Calculated properties

* C15H11NS (Cmc21): r2SCAN+rVV10 volume 9.9 Å³/atom
* Na3Ac2NpTe6 (C2/m): r2SCAN+rVV10 volume 35.2 Å³/atom
* Sr3RuC4 (C2/m): r2SCAN meta-GGA volume 18.6 Å³/atom
* Bi11Sb (Cm): r2SCAN+rVV10 volume 35.1 Å³/atom
* K3Na2HgF9 (P-3m1): r2SCAN meta-GGA volume 16.3 Å³/atom
* Ca7Al10 (R-3m): r2SCAN meta-GGA volume 24.4 Å³/atom
* AsTe2 (P-3m1): r2SCAN+rVV10 volume 27.6 Å³/atom
* C18H9Cl3FeI2 (P-1): r2SCAN+rVV10 volume 13.5 Å³/atom
* Rb2WClF6 (P1): r2SCAN+U volume 22.2 Å³/atom
* AsTe (P-1): r2SCAN+rVV10 volume 31.2 Å³/atom
* Ca2BiAt (R-3m): r2SCAN+rVV10 volume 36.4 Å³/atom
* NbPtB (Cmcm): r2SCAN meta-GGA volume 12.7 Å³/atom
* Y3Sc3IrTe2 (P-62m): r2SCAN meta-GGA volume 24.6 Å³/atom
* SrAu2In2 (P4/nmm): r2SCAN meta-GGA volume 25.0 Å³/atom; vs experiment: SrAu2In2 (Pnma): volume = 24.10 Å³/atom (273 K, diffraction)
* Co2IrPt3 (Cmmm): r2SCAN meta-GGA volume 13.9 Å³/atom
* CdSb2S4 (C2/m): r2SCAN+rVV10 volume 26.9 Å³/atom
* SrAgZnF6 (C2/c): r2SCAN meta-GGA volume 15.3 Å³/atom
* La4Co2Sn (Cc): r2SCAN meta-GGA volume 27.1 Å³/atom
* Sr4CrNb3O12 (Im-3m): r2SCAN+U volume 12.8 Å³/atom
* Pt6ZnSn (P4/mmm): r2SCAN meta-GGA volume 15.5 Å³/atom
* CuMg5Ni2O8 (P4/mmm): r2SCAN+U volume 9.2 Å³/atom
* Au2InSb (Pm): r2SCAN meta-GGA volume 22.1 Å³/atom
* Bi2OF4 (C2/c): r2SCAN meta-GGA volume 14.1 Å³/atom
* V4Rh2Pt3 (C2/m): r2SCAN meta-GGA volume 14.2 Å³/atom
* Pd5Sb (C2/m): r2SCAN meta-GGA volume 15.9 Å³/atom
* MnNi4Zn5 (P4/mmm): r2SCAN meta-GGA volume 12.1 Å³/atom
* SrAg2Sb2 (I4/mmm): r2SCAN+rVV10 volume 26.1 Å³/atom
* LaMg11Rh (C2/m): r2SCAN meta-GGA volume 22.6 Å³/atom
* Ca2Au6GeSi (Pmmn): r2SCAN meta-GGA volume 21.6 Å³/atom
* Ba2MnTiO6 (Fm-3m): r2SCAN+U volume 12.3 Å³/atom
* NaB3H8 (Pmmn): r2SCAN+rVV10 volume 8.4 Å³/atom; vs experiment: NaB3H8 (Pmn21): volume = 8.70 Å³/atom (173 K, diffraction)
* SnBi3 (Pmmn): r2SCAN+rVV10 volume 33.4 Å³/atom